Simulation summary

Fe2AlB2 in Cmmm, +2.4% uniaxial strain along [100] by PBEsol → magnetic moment per atom 0.47 μB/atom; vs experimental value: Fe2AlB2 (Cmmm): net moment 0.48 μB/atom (at 2 K, by magnetometry, on a single crystal)
Ga2MnBa2O6 in R-3m, #166, at 5 GPa by r2SCAN → magnetic moment per atom 0.27 μB/atom